{"compound": "Ge2 Hf1 Nb1 O8", "space_group": "I4̄m2, No. 119", "method": "GGA-PBE", "mean atomic volume [Å³ per atom]": 12}
{"compound": "Hf1 Si4 Ti1 Zr2", "space_group": "Pm, No. 6", "method": "GGA-PBE", "mean atomic volume [Å³ per atom]": 17}
{"compound": "Ag3 Ru1", "space_group": "Cmmm, No. 65", "method": "GGA-PBEsol", "mean atomic volume [Å³ per atom]": 16}
{"compound": "silicon diselenide (SiSe₂)", "space_group": "Ibam, No. 72", "system": "-2.4% uniaxial deformation along [001]", "experiment": "unstrained SiSe2 (Ibam): volume 28.28 Å³/atom (diffraction)", "method": "PBE+D3(BJ)", "mean atomic volume [Å³ per atom]": 26}
{"compound": "Hf1 O8 Ti2 W1", "space_group": "Imm2, No. 44", "method": "SevenNet-l3i5 (machine-learned potential)", "mean atomic volume [Å³ per atom]": 12}
{"compound": "In1 N2 Sc1", "space_group": "Pmm2, No. 25", "method": "PET-MAD-S 1.6 (machine-learned potential)", "mean atomic volume [Å³ per atom]": 12}
{"compound": "CdZnSe2", "space_group": "R3m", "system": "+2% biaxial strain in the (0001) plane", "method": "Stillinger-Weber (force field)", "mean atomic volume [Å³ per atom]": 26}
{"compound": "TaGeSi", "space_group": "Pmc21", "method": "PET-OMAD-S (machine-learned potential)", "mean atomic volume [Å³ per atom]": 16}